Simulation summary

Formula & Space group & System & Method & E$_{f}$ [eV per atom] & experimental value \\
\hline
BaTi$_{2}$As$_{2}$O & P4/mmm, tetragonal & - & LDA & -1.8 & - \\
NiRhSb6 & C2/m & - & PBEsol & -0.3 & - \\
KCuTe$_{3}$ & C2/c, monoclinic & no spin & HSE06 & -0.4 & - \\
Y2Zn17 & R-3m & - & r2SCAN & -0.3 & formation enthalpy = -533 kJ/mol, or -0.291 eV/atom (298 K, Zn vapour pressure) \\
Rb$_{2}$In$_{3}$ & I4/mmm, tetragonal & - & r2SCAN & -0.3 & - \\
CoPd$_{8}$ & I4/mmm, tetragonal & - & r2SCAN & 0.0 & - \\
Hf$_{2}$Al & I4/mcm, tetragonal & - & r2SCAN & -0.3 & - \\
Cu$_{3}$Al$_{20}$S$_{32}$ & P-43m, cubic & no spin & r2SCAN & -1.2 & - \\